| formula | symmetry | method | result | experiment |
|---|---|---|---|---|
| monoclinic PtSeS | No. 14 | PBEsol | calculated density 7.950 g/cm³; average nearest-neighbor distance ⟨dNN⟩ 2.303 Å; cell parameter a 8.210 Å; length of lattice vector b 5.515 Å; c-axis lattice parameter 5.660 Å; lattice parameter β (conventional cell) 93.62 deg | - |
| In2GaAl2Sb5 | Cm | PBE | calculated density 4.913 g/cm³; average nearest-neighbor distance ⟨dNN⟩ 2.729 Å; cell parameter a 23.44 Å; length of lattice vector b 4.516 Å; c-axis lattice parameter 6.384 Å; lattice parameter β (conventional cell) 105.8 deg | - |
| MgHg2ZnTe4 | I-4 | LDA | calculated density 6.591 g/cm³; average nearest-neighbor distance ⟨dNN⟩ 2.673 Å; cell parameter a 6.305 Å; c-axis lattice parameter 12.69 Å; mean bond length at the Hg site for 4-fold coordination 2.795 Å | - |
| chalcopyrite MgSiAs₂ | - | r2SCAN | calculated density 3.593 g/cm³; average nearest-neighbor distance ⟨dNN⟩ 2.424 Å; cell parameter a 5.911 Å; c-axis lattice parameter 10.70 Å; mean bond length at the Mg site for 4-fold coordination 2.614 Å | a = 5.908, c = 10.6 Å |
| monoclinic ZrSi₂N₄ | No. 11 | PBEsol | calculated density 3.899 g/cm³; average nearest-neighbor distance ⟨dNN⟩ 1.783 Å; cell parameter a 7.913 Å; length of lattice vector b 3.052 Å; c-axis lattice parameter 7.929 Å; lattice parameter β (conventional cell) 115.2 deg | - |
| orthorhombic ordered In₀.₂₅Ga₀.₇₅As | No. 38 | PBE | calculated density 5.108 g/cm³; average nearest-neighbor distance ⟨dNN⟩ 2.519 Å; cell parameter a 4.150 Å; length of lattice vector b 8.312 Å; c-axis lattice parameter 11.76 Å; mean bond length at the As site for 4-fold coordination 2.545 Å | - |
| monoclinic ordered Cd₀.₅Mg₀.₂₅Zn₀.₂₅S₀.₇₅Te₀.₂₅ | No. 6 | PBEsol | calculated density 4.486 g/cm³; average nearest-neighbor distance ⟨dNN⟩ 2.439 Å; cell parameter a 6.710 Å; length of lattice vector b 4.164 Å; c-axis lattice parameter 7.133 Å; lattice parameter β (conventional cell) 90.76 deg | - |
| monoclinic SiC₃ | No. 9 | r2SCAN | calculated density 3.579 g/cm³; average nearest-neighbor distance ⟨dNN⟩ 1.652 Å; cell parameter a 6.630 Å; length of lattice vector b 4.939 Å; c-axis lattice parameter 4.858 Å; lattice parameter β (conventional cell) 131.6 deg | - |
| orthorhombic In₂HfN₃ | No. 71 | PBEsol | calculated density 9.606 g/cm³; average nearest-neighbor distance ⟨dNN⟩ 2.269 Å; cell parameter a 3.301 Å; length of lattice vector b 4.608 Å; c-axis lattice parameter 10.23 Å; mean bond length at the Hf site for 6-fold coordination 2.253 Å | - |
| Hf5ZrN8 | I-4 | PBEsol | calculated density 8.523 g/cm³; average nearest-neighbor distance ⟨dNN⟩ 2.043 Å; mean bond length at the Hf site for 4-fold coordination 2.045 Å; mean bond length at the Zr site for 4-fold coordination 2.061 Å | - |
| ZrHfTi2O8 | C222 | PBE | calculated density 5.238 g/cm³; average nearest-neighbor distance ⟨dNN⟩ 1.998 Å; cell parameter a 5.537 Å; length of lattice vector b 10.21 Å; c-axis lattice parameter 5.537 Å; mean bond length at the Ti site for 6-fold coordination 1.992 Å | - |
| PdIn4 | Ccce | PBE | calculated density 7.631 g/cm³; average nearest-neighbor distance ⟨dNN⟩ 2.805 Å; cell parameter a 6.385 Å; length of lattice vector b 12.05 Å; c-axis lattice parameter 6.401 Å; mean bond length at the Pd site for 8-fold coordination 2.810 Å | - |
| monoclinic ordered Sc₀.₆In₀.₂Ga₀.₂N | No. 8 | PBE | calculated density 5.610 g/cm³; average nearest-neighbor distance ⟨dNN⟩ 2.210 Å; cell parameter a 10.60 Å; length of lattice vector b 3.193 Å; c-axis lattice parameter 7.779 Å; lattice parameter β (conventional cell) 118.8 deg | - |
| CoAgCuPd | P3m1 | PBEsol | calculated density 9.442 g/cm³; average nearest-neighbor distance ⟨dNN⟩ 2.499 Å; cell parameter a 4.815 Å; c-axis lattice parameter 8.851 Å; mean bond length at the Pd site for 9-fold coordination 2.651 Å | - |
| Ti2MnFe9N3 | P-3m1 | PBEsol | calculated density 7.615 g/cm³; average nearest-neighbor distance ⟨dNN⟩ 1.994 Å; cell parameter a 5.229 Å; c-axis lattice parameter 6.404 Å; mean bond length at the Mn site for 12-fold coordination 2.635 Å; mean bond length at the Ti site for 12-fold coordination 2.604 Å | - |
| Pt6SiGe2 | P-6 | PBEsol | calculated density 16.57 g/cm³; average nearest-neighbor distance ⟨dNN⟩ 2.463 Å; cell parameter a 6.671 Å; c-axis lattice parameter 3.494 Å; mean bond length at the Ge site for 9-fold coordination 2.614 Å; mean bond length at the Si site for 9-fold coordination 2.567 Å | - |